Calculated properties

Ti₆MoCu [I4/mmm], (100) surface, thickness t = 10.7 Å by HSE -> theoretical band gap 0.0 eV
Ti₄AuIn₃ [P4/mmm], (110) surface, thickness t = 8.3 Å by HSE -> theoretical band gap 0.0 eV
gadolinium aluminate perovskite, (100) surface, thickness t = 10.6 Å by HSE -> theoretical band gap 4.9 eV; vs experimental value: bulk GdAlO3 (Pnma): optical gap = 7.08 eV (host exciton energy)
V6TeSe3 [Amm2] by rev-vdW-DF2 (remark: doubtful: it relaxed to a cell whose proportions differ from the given one's by over 8%) -> theoretical band gap 0.0 eV
Ti₂Nb₅Mo [I4/mmm] by HSE -> theoretical band gap 0.0 eV
ordered La₂AsTe₀.₅S₀.₅ [Imma], (110) surface, thickness t = 6.1 Å by HISS -> theoretical band gap 0.0 eV
CoPtNi2Al2 [P4mm], (110) surface, 4.0 Å film by PBEsol+SOC -> theoretical band gap 0.0 eV
Co₂NiAl [I-4m2], (100) surface, thickness t = 5.4 Å by HSE -> theoretical band gap 0.0 eV
WCr [Imma], (001) surface, thickness t = 17.0 Å by r²SCAN -> theoretical band gap 0.0 eV
NaAlSe₂ [I-42d], (110) surface, thickness t = 11.7 Å by HSE -> theoretical band gap 3.6 eV
Ta2Mo3 [R-3m], (0001) surface, 18.5 Å film by HSE -> theoretical band gap 0.0 eV
AgCu₇ [P4/mmm], (110) surface, thickness t = 9.2 Å by BEEF-vdW -> theoretical band gap 0.0 eV
Mg₂TiAu₃ [P4/mmm], (110) surface, thickness t = 4.5 Å by r²SCAN -> theoretical band gap 0.0 eV
Ta3C2 [R-3m] by r²SCAN -> theoretical band gap 0.0 eV
ZnV2O6 [Amm2], (110) surface, 5.6 Å film by PBEsol+U -> theoretical band gap 2.1 eV; vs experimental value: bulk ZnV2O6 (C2/m): band gap = 2.09 eV (powder, diffuse reflectance)
In5N2P2Sb [I-4m2] by HSE -> theoretical band gap 0.0 eV
Ba₃CaMg [Cmcm] by HSEsol -> theoretical band gap 0.0 eV
Ag₂CuPSe₄ [C2] by B1WC -> theoretical band gap 1.3 eV
CsRbCaCl₄ [I4mm], (100) surface, thickness t = 10.6 Å by r²SCAN -> theoretical band gap 5.5 eV
TaWMoSe6 [Cm], sheet, 2 layers by rVV10 -> theoretical band gap 0.0 eV
antifluorite lithium oxide, (110) surface, thickness t = 14.6 Å by HSE -> theoretical band gap 4.8 eV; vs experimental value: bulk Li2O (Fm-3m): band gap = 8.0 eV
PbTe (lead telluride) [P6₃/mmc] by vdW-DF3-opt1 (remark: doubtful: the gap is so narrow that the bands may be crossed or inverted) -> theoretical band gap 0.1 eV; vs experimental value: PbTe (Fm-3m): band gap = 0.3 eV (approximate)
In2MnTeO8 [Cmmm], (010) surface, 10.4 Å film by GGA-PBEsol (remark: doubtful: the gap is so narrow that the bands may be crossed or inverted) -> theoretical band gap 0.1 eV
Sc₂TiZn₆ [P6/mmm], (10-10) surface, thickness t = 19.2 Å by r²SCAN -> theoretical band gap 0.0 eV
VRu3 [P63/mmc], (10-10) surface, 4.7 Å film by HSE -> theoretical band gap 0.0 eV
WPt₄Cu₃ [I4/mmm] by HSE -> theoretical band gap 0.0 eV
Mn₄GeS₈ [F-43m] by PBEsol+DMFT -> theoretical band gap 0.0 eV
Li₄BaBi₂ [R-3m] by HSE -> theoretical band gap 0.9 eV
V₇Si [I4/mmm], (100) surface, thickness t = 6.3 Å by HSE -> theoretical band gap 0.0 eV
TiPt [Pnma], (100) surface, 10.1 Å film by GGA-PBEsol -> theoretical band gap 0.0 eV
In4GaTe3Se2 [R3m], (010) surface, 6.3 Å film by GGA-PBEsol -> theoretical band gap 0.0 eV
Zr₃Mn₂Zn [P4/mmm], (110) surface, thickness t = 6.8 Å by r²SCAN -> theoretical band gap 0.0 eV